First-principles data

crystal  symmetry  system  lab value  functional  largest atomic spin magnetic moment [μB]
rhombohedral FeBiO₃  -  +3.6% biaxial strain in the (0001) plane  unstrained FeBiO3 (rhombohedrally distorted perovskite, R3c): ordered moment = 4.11 μB (single crystal, for Fe)  PBE  3.908
Pd₃GdP  P4/nmm, no. 129  -  -  PBE+U  6.900